DFT results

InGa$_{2}$AlO$_{6}$ (Cm), neutral O monovacancy (next to 2 Ga), cell size N$_{atoms}$ = 30 | PBE+D3 | calculated maximum bandgap in the neighbourhood of the Fermi energy: 2.454 eV | calculated highest occupied to lowest unoccupied eigenvalue gap: 2.454 eV
LiFeAs (100) surface (P4/nmm), 7.6 Å thick film | vdW-DF-C09 | calculated VBM–CBM gap: 0.0 eV
hexagonal La$_{2}$O$_{3}$ (P$\bar{3}$m1) | GGA-PBEsol | volume: 16 Å³ per atom [expt.: La2O3 (Ia-3): volume 18.62 Å³/atom (diffraction)]
In$_{5}$P$_{2}$As$_{3}$ (C2) | GGA-PBEsol | volume: 27 Å³ per atom
GeSi7 (R3m), neutral Cu interstitial, 32-atom cell | GGA-PBEsol | max. displacement of host atoms: 0.086 Å
α-PbO2-type GeO$_{2}$ (001) surface, 9.7 Å thick film | GGA-PBE | CBM depth below vacuum: 5.3 eV
AlBP$_{2}$ (P$\bar{4}$m2), Si-on-P substitution, site fraction 1/16 | GGA-PBEsol (remark: doubtful) | total spin moment m$_{s}$ of the cell: 0.333 μ_B | highest spin moment of any atom: 0.045 μ_B
Hf$_{3}$S$_{2}$Se$_{2}$Te$_{2}$ (C2/m), ultrathin sheet, number of layers: 1 | DFT-LDA | calculated VBM–CBM gap: 0.0 eV
TaNbN2 (P-6) | r²SCAN | lattice parameter a: 5.218 Å | unit-cell edge length c: 5.829 Å
In$_{5}$As$_{2}$Sb$_{3}$ (11$\bar{2}$0) surface (R3m), 6.7 Å thick film | PET-OMat-S (machine-learned potential) | surface energy γ: 0.4 J m⁻²
Ta2C, (10-10) film, about 8 Å thick, with V for the outermost Ta | GGA-PBEsol | magnetization M: 0.3 μ_B/atom
TaNbAsP (Pc) | GGA-PBEsol | volume: 16 Å³ per atom
zinc blende InP | r2SCAN0 | calculated VBM–CBM gap: 2.7 eV [expt.: band gap 1.34 eV (zinc blende, 300 K)]
CaCu5-type YCo$_{5}$ | GGA-PBE | density of states within about 0.4 eV of the Fermi energy: 1.440 states/eV per atom | spin polarization near E$_{F}$: -71.97 % | highest spin moment of any atom: 1.529 μ_B [expt.: ordered moment 1.77 μB (CaCu5 type, for Co, 2c site, neutron diffraction)]
PbFCl-type BaFCl, neutral H interstitial defect, cell size N$_{atoms}$ = 24 | GGA-PBE (remark: doubtful) | highest spin moment of any atom: 0.658 μ_B
TaIrSi (Pnma), Au-on-Ir substitution, site fraction 1/8 | GGA-PBEsol | lattice parameter a: 6.383 Å | b: 3.775 Å | unit-cell edge length c: 7.301 Å | average distance from the dopant site to its 4 nearest neighbors: 2.483 Å | relative change in volume per atom: 0.818 %
Ta2NbN3 (R32) | GGA-PBE | B$_{0}$: 330 GPa
W$_{4}$Te$_{3}$SSe$_{4}$ (Pm) | r²SCAN | harmonic average of the effective mass of holes over crystal directions: 1.028 m_e
Fe$_{2}$CoNi (110) surface (P4/mmm), 8.1 Å thick film | PET-OMat-S (machine-learned potential) (remark: doubtful: the cells may differ in a second way, such as a distortion that only some of them made, so their differences needn't come from the stated change) | surface energy γ: 2.0 J m⁻²
CuPt-ordered InGaSb2 (R3m) | GGA-PBEsol | lattice parameter a: 4.459 Å | unit-cell edge length c: 21.88 Å | crystal density: 5.660 g cm⁻³ | average distance from each atom to its closest neighbor: 2.690 Å | shortest interatomic contact: 2.645 Å
GaAlTeO$_{6}$ (P$\bar{4}$2$_{1}$m) | GGA-PBE | c$_{13}$: 127.0 GPa | c$_{33}$: 425.6 GPa | c$_{44}$: 113.8 GPa
wurtzite CdSe (11$\bar{2}$0) surface (P6$_{3}$mc), 8.6 Å thick film | GGA-PBEsol | calculated VBM–CBM gap: 1.6 eV [expt.: bulk CdSe (P63mc): band gap 1.7 eV (bulk)]
ZrGa$_{3}$ (100) surface (I4/mmm), 9.7 Å thick film | vdW-DF-cx (remark: doubtful: it includes the strain energy of another functional's geometry) | surface energy γ: 1.8 J m⁻²
RbCdScN$_{2}$ (Pmm2), Cs-on-Rb substitution, site fraction 1/6 | GGA-PBE | calculated maximum bandgap in the neighbourhood of the Fermi energy: 0.372 eV | calculated highest occupied to lowest unoccupied eigenvalue gap: 0.372 eV
MoSSe (Cm) | MACE-MPA-0+D3(BJ) (machine-learned potential) | formation energy: -0.8 eV per atom
ZnSiO$_{3}$ (R32) | MACE-MPA-0 (machine-learned potential) | c$_{44}$: 78.84 GPa
Si (001) surface (C2/m), H-capped slab of thickness 17.4 Å | GGA-PBE | calculated VBM–CBM gap: 0.8 eV [expt.: bulk Si (Fd-3m): band gap 1.11 eV (300 K)]
AgO, thin (101)-oriented layer, thickness ≈ 8 Å, Se substituted for the outermost O | DFT-LDA | density of states within about 0.2 eV of the Fermi energy: 0.368 states/eV per atom
Ga$_{3}$AlAs$_{2}$Sb$_{2}$ (P3m1), neutral Ga monovacancy (next to 1 As and 3 Sb), cell size N$_{atoms}$ = 32 | DFT-LDA | mean outward relaxation of the nearest neighbours around the defect: -0.327 Å | max. displacement of host atoms: 0.361 Å
Ga$_{2}$SeS (P6$_{3}$mc), ultrathin sheet, 3 monolayers | r2SCAN+D3(BJ) | calculated VBM–CBM gap: 1.8 eV
rock salt LiF (001) surface, 9.8 Å thick film | DFT-LDA | calculated VBM–CBM gap: 7.2 eV [expt.: bulk LiF (Fm-3m): band gap 14.2 eV (bulk)]
TiIrBr$_{6}$ (C2), ultrathin sheet, number of layers: 1 | HSE | magnetization M: 0.1 μ_B/atom